First-principles data

| compound | space group | system | theory | remark | result | experiment |
|---|---|---|---|---|---|---|
| hexagonal Al2NP | P-6m2, No. 187 | 2 GPa | PBE+D3(BJ) | - | a-axis length 3.649 angstrom; lattice constant c 5.377 angstrom; density 2.649 g cm⁻³; mean NN distance 2.107 angstrom; smallest first-neighbour distance of phosphorus 2.107 angstrom; maximum first-shell bond length around phosphorus 2.107 angstrom | - |
| hexagonal PtAu | P-6m2, No. 187 | biaxially strained by +2.25% in the (0001) plane | revPBE | without LO-TO splitting | highest optical phonon frequency at Γ 156 cm^-1 | - |
| zinc-blende SiGe | F-43m | - | HSE06 | - | theoretical lowest direct bandgap 2.846 eV | - |
| monoclinic ordered InP0.25As0.75 | Pc, No. 7 | - | LDA | doubtful: it includes the strain energy of another functional's geometry | enthalpy of formation -0.21 eV per atom | - |
| 2H-tungsten(IV) selenide | - | biaxially strained by +1% in the (0001) plane | GFN1-xTB (tight binding) | - | theoretical lowest direct bandgap 1.825 eV | WSe2 (P63/mmc): smallest direct gap 1.69 eV (as the energy of the A exciton, extrapolated to 0 K, by reflectance contrast spectroscopy, on a flake 20 nm thick) |
| CoPt2NiAl4 | Amm2 | - | r2SCAN | - | enthalpy of formation -0.78 eV per atom | - |
| rhombohedral Co3Pt3Cu2 | R3m, No. 160 | - | MACE-MPA-0 (machine-learned potential) | - | enthalpy of formation 0.00 eV per atom | - |
| monoclinic TaW5Mo2 | Pm, No. 6 | biaxially strained by +1% in the (010) plane | PBEsol | - | electronic DOS in a window of about ±0.2 eV centered on the Fermi energy 0.441 states/eV per atom; strain energy E_s 4.756 meV per atom; direction-averaged in-plane stress σ_ip (positive for tension) 4.778 GPa | - |
| BiSb3Se2Te4 | R3m | -1.5% biaxial strain in the (0001) plane | LDA | - | strain energy E_s 3.558 meV per atom; direction-averaged in-plane stress σ_ip (positive for tension) -1.291 GPa | - |
| tetragonal tantalum monoarsenide | I41md, No. 109 | biaxially strained by -2.25% in the (001) plane | LDA | - | direction-averaged in-plane stress σ_ip (positive for tension) -8.260 GPa | - |
| orthorhombic Fe2IrPd2Ni3 | Pmm2, No. 25 | - | LDA | - | net spin moment 1.12 μ_B/atom | - |
| Sc2In2SeS3Te2 | - | free-standing 2D crystal | PBEsol | doubtful | valence band maximum below the vacuum level 5.48 eV | - |
| Ga4N3As | P3m1 | +3% uniaxial strain along [1-100], other dimensions held | LDA | - | theoretical band gap 0.00 eV | - |
| tetragonal Ba2ZrSnO6 | P4/mmm, No. 123 | - | HSE06 | - | theoretical lowest direct bandgap 3.790 eV | BaZr0.5Sn0.5O3 (alloy, Pm-3m): band gap 4.2 eV (UV-vis diffuse reflectance at room temperature) |
| In4N2PAs | I-42m | - | r2SCAN | - | theoretical band gap 0.00 eV | - |
| Ru8SiGe3 | P-6m2 | - | SevenNet-0 (machine-learned potential) | - | atomic volume 14.1 A^3/atom | - |
| CuBiTe2 | R3m | - | PET-MAD-S 1.6 (machine-learned potential) | without LO-TO splitting | highest optical phonon frequency at Γ 180 cm^-1 | - |
| trigonal GeSi3C3Sn | P3m1, No. 156 | 3 GPa | LDA | - | electronic DOS in a window of about ±0.2 eV centered on the Fermi energy 0.228 states/eV per atom | - |
| LiPdGa2 | Fm-3m | - | vdW-DF2 | - | enthalpy of formation -0.40 eV per atom | - |
| hexagonal ordered Ta0.5Nb0.5C | P-6m2, No. 187 | - | WC | doubtful: it includes the strain energy of another functional's geometry | enthalpy of formation -0.46 eV per atom | - |
| tetragonal TiNbRu2 | P4/mmm, No. 123 | biaxially strained by -1% in the (001) plane | WC | - | electronic DOS in a window of about ±0.2 eV centered on the Fermi energy 0.891 states/eV per atom; mean Fermi speed 3.534 10⁵ m/s | - |
| cubic FeCoPd2 | Fm-3m, No. 225 | - | PBE | - | electronic DOS in a window of about ±0.2 eV centered on the Fermi energy 1.465 states/eV per atom; mean Fermi speed 2.244 10⁵ m/s; spin polarisation of the electronic states near the Fermi level -86.67 %; highest spin moment of any atom 3.066 Bohr magnetons | - |
| tetragonal ordered Hf0.5Zr0.5O2 | P-4m2, No. 115 | biaxially strained by -3% in the (100) plane | MACE-MPA-0 (machine-learned potential) | - | atomic volume 11.2 A^3/atom | - |
| rock-salt TiN | Fm-3m | +3% biaxial strain in the (001) plane, other dimensions held | PET-MAD-S 1.6 (machine-learned potential) | - | strain energy E_s 31.40 meV per atom; direction-averaged in-plane stress σ_ip (positive for tension) 16.26 GPa | - |